First-principles data

formula & space group & case & functional & result & lab value \\
\hline
dizirconium carbide (Zr$_{2}$C) & P$\bar{3}$1m & - & r2SCAN meta-GGA & near-Fermi-level density of states (DOS, window half-width ≈ 0.2 eV) 0.958 states/eV per atom & - \\
BaSb$_{2}$Te$_{4}$ & R$\bar{3}$m & - & optB86b-vdW & volume 35 Å^3/atom & - \\
Sc$_{3}$Co$_{6}$In$_{2}$Ga & C2/m & - & AM05 & near-Fermi-level density of states (DOS, window half-width ≈ 0.4 eV) 0.515 states/eV per atom & - \\
Pb$_{4}$MgS$_{3}$Se$_{2}$ & I4mm & - & PET-OMAD-S (machine-learned potential) & volume 25 Å^3/atom & - \\
MgBeHg$_{2}$S$_{4}$ & I$\bar{4}$2m & - & HSE06 hybrid DFT & calculated bandgap 2.1 eV & - \\
W$_{5}$Ti$_{3}$ & P$\bar{4}$m2 & - & HISS & volume 16 Å^3/atom & - \\
GdGa$_{3}$O$_{6}$ & R3 & +2.4% uniaxial strain along [0001], other dimensions held & DFT (PBEsol) & net magnetization 0.7 Bohr magnetons per atom & - \\
Sr2ScNbO6 & Fm-3m & - & HSE06+BSE & binding energy of the first direct exciton 0.521 eV; refractive index at 589 nm including excitonic effects 2.275 & - \\
Zn$_{5}$S$_{4}$Te & P3m1 & -2% uniaxial strain along [1-100] & PET-OMAD-S (machine-learned potential) & volume 21 Å^3/atom & - \\
Cs$_{2}$SrCdCl$_{6}$ & Fm$\bar{3}$m & -1.6% biaxial strain in the (110) plane & r2SCAN+D4 & lowest optical phonon frequency at Γ (imaginary shown as negative) -37.90 cm⁻¹; one-third of the trace of the high-frequency dielectric tensor 2.765; zero-frequency electronic refractive index (directional average) 1.663 & - \\
LiCuHgSiS$_{4}$ & I$\bar{4}$ & - & HISS & volume 20 Å^3/atom & - \\
Cu$_{2}$SiSe$_{3}$ & Cc & - & HSE06 hybrid DFT & calculated lowest direct band-gap energy E$_{dir}$ 1.493 eV & - \\
MgMnCo2 & P4/mmm & - & DFT (PBEsol) & near-Fermi-level density of states (DOS, window half-width ≈ 0.2 eV) 0.771 states/eV per atom; Fermi-surface average of v$_{F}$ 2.099 10⁵ m/s; spin polarization near E$_{F}$ 57.30 %; Voigt–Reuss–Hill shear modulus 82.48 GPa; VRH-averaged elastic modulus E 208.8 GPa; second-order elastic constant C$_{11}$ 236.6 GPa & - \\
Cs2InAs & Amm2 & - & PET-MAD-S 1.6 (machine-learned potential) & formation energy -0.5 eV per atom & - \\
LaW$_{2}$Al$_{4}$ & I4/mmm & - & MACE-MPA-0 (machine-learned potential) & B$_{0}$ 147 GPa & - \\
WB2 & R-3m & - & r2SCAN meta-GGA & volume 9 Å^3/atom & WB2 (P6/mmm): volume = 8.03 Å³/atom (diffraction) \\